| formula | space group | system | method | remark | result | experimental value |
|---|---|---|---|---|---|---|
| HfScRh2Cu2Si4 | C222 | - | PET-MAD-S 1.6 (machine-learned potential) | - | ΔH_f -0.74 eV/atom | - |
| CsO | Cmce | - | r2SCAN meta-GGA | - | calculated band gap 2.27 eV | - |
| MgCd2Zn3Se6 | Pmm2 | - | DFT (PBEsol) | without LO-TO splitting | top zone-centre optical mode 323 cm^-1 | - |
| MgPb2SSe2 | P-3m1 | - | MACE-MPA-0 (machine-learned potential) | - | Hill shear modulus 24.91 GPa; E_Hill 64.25 GPa; elastic stiffness constant C11 78.88 GPa; elastic stiffness constant C12 33.35 GPa; elastic stiffness constant C13 38.19 GPa; elastic stiffness constant C33 82.22 GPa | - |
| MgFeO2 | I41/amd | - | PBEsol+DMFT | - | long-time d-shell moment in the paramagnet (maximum over sites) 3.846 Bohr magnetons; instantaneous d-shell moment (maximum over sites) 3.865 Bohr magnetons | - |
| ZrPtAg | I4mm | cell parameters taken from TiPtAg | MACE-MPA-0 (machine-learned potential) | without LO-TO splitting | top zone-centre optical mode 231 cm^-1 | - |
| BaZrAs2O8 | C2/m | - | DFT (PBEsol) | - | frequency of the lowest Γ-point optical mode (negative values denote imaginary frequencies) -26.31 cm^-1 | - |
| InGa3BP5 | R3m | - | MACE-MPA-0 (machine-learned potential) | - | elastic stiffness constant C44 32.54 GPa; isotropic Poisson ratio (VRH) 0.296; empirical Vickers hardness estimate 5.440 GPa; longitudinal sound velocity v_l (polycrystalline) 5.543 km s⁻¹; S-wave velocity of the polycrystalline material 2.985 km s⁻¹; elastic-constant Debye temperature T_D 364.8 K | - |
| NaCl-type CrC | - | - | DFT-LDA | - | near-Fermi-level density of states (DOS, window half-width ≈ 0.2 eV) 1.031 states/eV per atom; ⟨v_F⟩ 3.230 10⁵ m/s; maximum local spin moment 0.000 Bohr magnetons | - |
| AgGaSnS4 | I-4 | - | r2SCAN meta-GGA | - | static dielectric constant κ 9.0 | - |
| RbBe4As3 | P4/mmm | - | DFT (PBEsol) | - | elastic-constant Debye temperature T_D 365.9 K | - |
| SnC5Si2 | I-4 | - | GFN1-xTB (tight binding) | - | frequency of the lowest Γ-point optical mode (negative values denote imaginary frequencies) 231.4 cm^-1 | - |
| RbFeF6 | R-3m | - | DFT (PBEsol) | - | V/N 15.6 Å3/atom | - |
| Ru2CuPtO8 | Immm | -1.5% equibiaxial strain in (100) | HSE06 hybrid DFT | - | near-Fermi-level density of states (DOS, window half-width ≈ 0.4 eV) 0.230 states/eV per atom; E_strained − E_unstrained 5.988 meV atom⁻¹; mean biaxial stress (tension positive) -6.557 GPa | - |
| WGeSi | P-62m | - | optB88-vdW | - | V/N 15.7 Å3/atom | - |
| cubic perovskite SrFeO3 | Pm-3m | +1.5% uniaxial strain along [001] | r2SCAN meta-GGA | - | V/N 11.3 Å3/atom | - |
| Na2GeBr4 | Cmmm | - | MACE-MPA-0 (machine-learned potential) | - | ΔH_f -1.31 eV/atom | - |
| ordered Cd0.75Zn0.25O | I4/mmm | - | HSE06 hybrid DFT | - | calculated band gap 0.89 eV | Cd0.75Zn0.25O (alloy, Fm-3m): optical gap = 2.8 eV |
| ordered Zn0.5Cd0.5Se | P3m1 | superlattice, 2/2 stacking | PET-OMAD-S+D3(BJ) (machine-learned potential) | - | V/N 24.4 Å3/atom | - |
| Cs2Te | Fm-3m | - | DFT (PBEsol) | - | calculated band gap 1.88 eV | Cs2Te (Pnma): band gap = 3.3 eV |
| BaAu2SiTe3Se | P1 | ε_[100] = +1.6%, uniaxial | evGW0@r2SCAN | - | calculated band gap 1.73 eV | - |
| Mn2AlB2 MAB phase | Cmmm | +2% equibiaxial strain in (001) | MACE-MPA-0 (machine-learned potential) | without LO-TO splitting | top zone-centre optical mode 755 cm^-1 | - |
| CaZn2GaSi | I4mm | - | DFT-LDA | - | V/N 17.0 Å3/atom | - |
| Ru3Al5 | I4mm | - | DFT (PBEsol) | - | frequency of the lowest Γ-point optical mode (negative values denote imaginary frequencies) 56.66 cm^-1 | - |
| Ca4BiSeSI | I-4m2 | - | DFT (PBEsol) | - | Hill shear modulus 25.75 GPa; E_Hill 63.77 GPa; highest zone-center phonon frequency of the computed cell 221.2 cm^-1; isotropic Poisson ratio (VRH) 0.238; longitudinal sound velocity v_l (polycrystalline) 4.115 km s⁻¹; S-wave velocity of the polycrystalline material 2.413 km s⁻¹ | - |
| ordered Sn0.125Si0.875 | P3m1 | +3.6% equibiaxial strain in (0001), other strain components zero | HSE06 hybrid DFT | doubtful | calculated minimum direct energy gap 0.261 eV | - |
| Al3B2As5 | Imm2 | - | PET-OMat-S (machine-learned potential) | - | V/N 19.4 Å3/atom | - |
| BaAgBiSe3 | P21/m | - | HSE06 hybrid DFT | - | Se–neighbour distance averaged over the 5 closest atoms 3.035 Å | - |
| CaCu2Zn2B | P4/mmm | - | PET-OMat-S (machine-learned potential) | - | Hill shear modulus 43.09 GPa; E_Hill 110.8 GPa; elastic stiffness constant C11 191.5 GPa; elastic stiffness constant C12 29.40 GPa; elastic stiffness constant C13 48.02 GPa; elastic stiffness constant C33 142.9 GPa | - |
| Ta2Ge | I4/mmm | - | DFT (PBEsol) | - | phonon-induced electrical resistivity parallel to the basal plane at room temperature 24.87 μΩ cm; c-axis resistivity due to electron-phonon scattering at room temperature 15.00 μΩ cm; e-ph coupling constant 0.427; electron mean free path at room temperature 6.122 nm | Ta2Ge (phase not stated): resistivity = 330 μΩ cm (298 K) |
| Na2Zn2GeSn | P-6m2 | - | AM05+SOC | doubtful: it includes the strain energy of another functional's geometry | ΔH_f -0.01 eV/atom | - |
| MoRh2Al3 | P4/mmm | - | optPBE-vdW | - | ΔH_f -0.70 eV/atom | - |